Simulation summary

[GGA-PBEsol] Zr5Al2C3 (C2/m), neutral vacancy on the Al sublattice (V_Al), vs. pure elements, 30 atoms/cell: E_form = 2.65 eV
[MACE-MPA-0 (machine-learned potential)] tetragonal SrHfO3(100) (I4/mcm), thickness t = 8.6 Å: surface energy γ = 1.22 J m⁻²
[GGA-PBE] AgAu3As4O12 (C2) (remark: doubtful): directionally averaged hole effective mass (harmonic mean) = 4.746 m_e
[GGA-PBE] fcc Ir(001) (Fm-3m), thickness t = 5.8 Å: electronic density of states near the Fermi level (within about 0.2 eV) = 1.248 states/eV per atom
[MACE-MPA-0 (machine-learned potential)] WMoCuAl5 (P4/mmm), neutral Cu vacancy, 32-atom cell, from the pure elements: E_form = 1.28 eV
[GGA-PBE] WC-type TaN, Bi-on-Ta substitution (Bi_Ta), on 1 of 18 sublattice sites: substitution energy E_sub = 6.75 eV
[PBE+D3(BJ)] Ga3Te2Se (Cm): calculated Eg^dir = 0.766 eV; vs measured: Ga3Te2Se (alloy, C2/m): band gap = 1.78 eV (nanostructure, room-temperature photoluminescence)
[GGA-PBE] Ni6GeSi5 (Pm): formation enthalpy = -0.40 eV/atom